SiSe2 (P-3m1), +1.5% biaxial strain in the (0001) plane by rVV10 → volume per atom 22.8 Å^3/atom; vs lab value: unstrained SiSe2 (Ibam): volume 28.28 Å³/atom (diffraction)
ZrNi6Ge6 (P6/mmm) by DFT-PBEsol → volume per atom 13.1 Å^3/atom
BaSrAu2Sn (Cm) by DFT-PBEsol → volume per atom 28.0 Å^3/atom
ordered Cd0.5Zn0.5O (I41/amd), at 10 GPa by DFT-PBEsol → volume per atom 10.9 Å^3/atom
C6H6O7 (P212121), at 1 GPa by rVV10 → volume per atom 8.9 Å^3/atom; vs lab value: C6H6O7 (P212121) at ambient pressure: volume 9.64 Å³/atom (292 K, diffraction)
MgSc4Al5 (P4/mmm), +1.5% biaxial strain parallel to (001) by DFT-HSE06 → volume per atom 19.3 Å^3/atom
Sr2CaPBi (P4/mmm) by r2SCAN+rVV10 → volume per atom 35.7 Å^3/atom
U2CoPtGe (Pmc21) by PET-OMat-S (machine-learned potential) → volume per atom 18.2 Å^3/atom
Mo3AsP2 (R32), R32 configuration, 42% heteroatomic pairs by DFT-r2SCAN → volume per atom 15.0 Å^3/atom
rhodochrosite (MnCO3) (R-3c), -2% uniaxial strain along [0001] by MACE-MPA-0 (machine-learned potential) → volume per atom 10.9 Å^3/atom; vs lab value: unstrained MnCO3 (R-3c): volume 10.28 Å³/atom (diffraction)
SrAu2 (P6/mmm) by PET-OMat-S (machine-learned potential) → volume per atom 26.5 Å^3/atom; vs lab value: SrAu2 (Imma): volume 24.15 Å³/atom (diffraction)
C15 ScCo2, spin polarization neglected by DFT-PBEsol → volume per atom 12.8 Å^3/atom; vs lab value: ScCo2 (Fd-3m): volume 13.63 Å³/atom (diffraction)